Computed values

We ran DD-r²SCANH with spin-orbit coupling on CsAgMoS4 (I-4) and found that its calculated band gap E_g is 2.78 eV. When Ag3PS4 (Pmn21) is calculated with HSE06 hybrid DFT, the calculated band gap E_g is 2.21 eV. Experiment gives Ag3PS4 (Pmn21) a band gap of 2.43 eV (powder, diffuse reflectance). We ran DD-r²SCANH with spin-orbit coupling on Li2TaVO6 (R3, #146) and found that its calculated band gap E_g is 4.33 eV. We ran HSE06 hybrid DFT on K2TiSi4O11 (I4) and found that its calculated band gap E_g is 5.74 eV. We ran HSE06+D3 on GaHF2 (P4/nmm) and found that its calculated band gap E_g is 5.67 eV. We ran r2SCAN meta-GGA on NaAuO2 (C2/m) and found that its calculated band gap E_g is 1.51 eV. When Pr6O7Se2 (P31m, #157) is calculated with HSE06 hybrid DFT (remark: 4f levels left out), the calculated band gap E_g is 3.92 eV. When ordered Hg0.25Cd0.75Se (C2/m, #12) is calculated with r2SCAN meta-GGA, the calculated band gap E_g is 1.60 eV. We ran HSE06 hybrid DFT on BiGeAsO6 (P312, #149) and found that its calculated band gap E_g is 4.02 eV. When Li2BaTiSe4 (I-42m, #121) is calculated with r2SCAN meta-GGA, the calculated band gap E_g is 1.89 eV. When Cs2SnP2O7 (P4bm, #100) is calculated with r²SCAN+rVV10, the calculated band gap E_g is 3.94 eV. We ran HSE06 hybrid DFT on CaBeSiO4 (I-4, #82) and found that its calculated band gap E_g is 7.47 eV. We ran HSE06 hybrid DFT on CsNa2Ag3Sb2 (R-3m, #166) and found that its calculated band gap E_g is 0.96 eV. We ran r2SCAN meta-GGA on ordered Hf0.5Ti0.5O2 (P2/c, #13) and found that its calculated band gap E_g is 3.53 eV. When Hf0.5Ti0.5O2 (orthorhombic, Pbcn) is measured, the optical gap is 3.42 eV (film, annealed, indirect allowed transition, XPS Hf:Ti 0.38:0.62, optical absorption). When MoCoB4 (P-6m2) is calculated with r2SCAN meta-GGA, the calculated band gap E_g is 0.00 eV. When ScGaSeS2 (Pmn21, #31) is calculated with HSE06 hybrid DFT, the calculated band gap E_g is 2.75 eV.